Calculated properties

Compound  Space group  Case  Functional  Remark  Calculated bandgap energy [eV]  measured
wurtzite CdS  -  -  GW (G₀W₀@LDA)  -  2.0  band gap = 2.42 eV (hexagonal)
GeF2  Pnma  -  PBE0@PBE  -  6.0  -
Ca<sub>3</sub>NbO<sub>4</sub>  Pm-3m  -  HSEsol  -  0.0  -
SnPb<sub>3</sub>O<sub>4</sub>  I4mm  biaxially strained by +1.2% in the (001) plane  HSE  -  1.5  -
Pb<sub>2</sub>Si<sub>3</sub>C<sub>3</sub>Sn<sub>2</sub>  R3m  pressurized to 12 GPa  GGA-PBEsol  -  0.0  -
In<sub>2</sub>GaAlN<sub>4</sub>  Cm  -  GGA-PBE  -  0.7  -
TiTa<sub>5</sub>C<sub>6</sub>  P-3m1  -  revTPSS  -  0.0  -
Hf<sub>4</sub>PtSi<sub>3</sub>  Pm  -  GGA-PBEsol  -  0.0  -
KNbO3  P4mm  -  HSE06@PBE  -  3.5  -
Ag<sub>3</sub>In  P-3m1  biaxially strained by -1.2% in the (0001) plane  GGA-PBEsol  -  0.0  -
Ge<sub>2</sub>SSe  R-3m  -  r²SCAN  doubtful: so small a gap may close between the k-points  0.0  Ge2SSe (alloy, Pnma): band gap = 1.28 eV (optical absorption)
Ge<sub>2</sub>C  Imm2  -  SCAN  -  0.0  -
VSSe  P3m1  biaxially strained by +1.6% in the (0001) plane  r2SCAN+rVV10  -  0.0  -
LiBiPb<sub>2</sub>O<sub>6</sub>  R3  -  GGA-PBE  -  0.8  -
SnCdSe2  P4/mmm  -  AM05  -  0.0  -
Fe2CoNiB4  Pm  +2.4% shear strain between [100] and [010]  GGA-PBEsol  -  0.0  -
BiNbTe4  Imma, #74  biaxial ε∥ = +0.5%, (010) plane  r²SCAN  -  0.0  -
InSb  P-6m2  -  GGA-PBEsol  -  0.0  InSb (zincblende, F-43m): band gap = 0.18 eV (298 K)
HfCoB<sub>2</sub>  I-4m2  -  LDA  -  0.0  -
SrBiCuS<sub>3</sub>  Cmcm  -  PBE+D3(BJ)  -  1.7  -
wurtzite CdSe  P63mc  -  PBE0@PBE  -  2.0  band gap = 1.7 eV (hexagonal)
wolframite-type ScTaO4  P2/c  -3% biaxial strain in the (001) plane  HSE  -  5.8  -
Mo<sub>4</sub>S<sub>3</sub>Se<sub>4</sub>Te  Pm  +0.5% [010] uniaxial strain  HSE06@PBE  -  1.0  -
AlTaO<sub>4</sub>  Cmmm  pressurized to 9 GPa  r²SCAN  -  2.3  -